DFT results

With PBE0, we obtain for ScRh3 (Pm-3m) a net moment of 0.0 μB per atom. With PBE+D3, we obtain for α-GeTe (remark: D3 may have made this false) an energy of formation of -0.1 eV per atom. Experimentally, it has a formation enthalpy of -7.8 kcal/mol (298 K). With vdW-DF2, we obtain for ureyite (NaCrSi$_{2}$O$_{6}$) a calculated band gap of 2.2 eV. Calculations on rock salt RbI with r²SCAN (remark: without LO-TO splitting) yield a top optical phonon of 75 cm⁻¹. In experiments on RbI (Fm-3m), the highest zone-centre phonon is 76 cm⁻¹ (film, far-infrared transmission). Calculations on half-Heusler ZrNiSn (F$\bar{4}$3m, No. 216) with r²SCAN, corrected for spin-orbit coupling yield a calculated band gap of 0.6 eV. Experiment gives it a band gap of 0.5 eV (half-Heusler, single crystal, angle-resolved photoemission spectroscopy). With HSE06+D3, we obtain for inverse spinel CuFe$_{2}$O$_{4}$ (Imma, No. 74) (remark: D3 may have made this false) a volume of 10 Å³ per atom. With r²SCAN+D3, we obtain for MnPt (P4/mmm) a lattice constant a of 2.819 Å and a lattice constant c of 3.644 Å. Experimentally, MnPt (P4/mmm) has a = 2.83, c = 3.66 Å (diffraction). With HISS, we obtain for Ga$_{4}$SnS$_{7}$ (Pc, No. 7) (with r2SCAN cell and atomic positions) a calculated band gap of 3.7 eV. As measured, it has a band gap of 3.1 eV (monoclinic). With vdW-DF-cx, we obtain for Tl$_{4}$Ta$_{2}$S$_{11}$ (P$\bar{1}$, No. 2) a volume of 25 Å³ per atom. When Tl4Ta2S11 (P-1) is measured, the volume is 25.74 Å³/atom (diffraction). With vdW-DF3-opt2, we obtain for spinel Ge$_{3}$N$_{4}$ a bulk modulus of 221 GPa. In the lab, Ge3N4 (Fd-3m) shows a bulk modulus of 322 GPa (laser ultrasonics). With r²SCAN+U with independent particles and G0W0's gap, at 589 nm, we obtain for NiO (Fm$\bar{3}$m, No. 225) (structure from r2SCAN with a Hubbard U correction) a refractive index of 2.40 and a birefringence of 0.000467. When it is measured, the refractive index is 2.37 (293 K) and the size of the birefringence is 0.003 (at 590 nm, thin layer, single antiferromagnetic domain below Néel temperature, optic axis [111], approximate). With r²SCAN0, we obtain for chalcopyrite CuGaS$_{2}$ (I$\bar{4}$2d, No. 122) an isotropic shear modulus of 39.2 GPa, an isotropic Young's modulus of 102 GPa, an isotropic Poisson's ratio of 0.300, an elastic constant C11 of 116 GPa, an elastic constant C12 of 66.6 GPa and an elastic constant C13 of 70.0 GPa. Calculations on FeOCl (Pmmn, No. 59) with PBE+D3 (remark: D3 may have made this false; in its own antiferromagnetic order) yield a net moment of 0.0 μB per atom. Calculations on CoSb$_{3}$ (Im$\bar{3}$, No. 204) with r²SCAN yield an energy of formation of -0.1 eV per atom. When CoSb3 (Im-3) is measured, the formation enthalpy is -15 kcal/mol (298 K). Calculations on ErBiW$_{2}$O$_{9}$ (Pnma, No. 62) with HSE06, corrected for spin-orbit coupling (remark: 4f levels left out) yield a calculated least direct gap of 4.32 eV. Calculations on CsTmCdTe3 (Cmcm) with HSE06 yield a volume of 38 Å³ per atom. In experiments on CsTmCdTe3 (Cmcm), the volume is 36.54 Å³/atom (293 K, diffraction).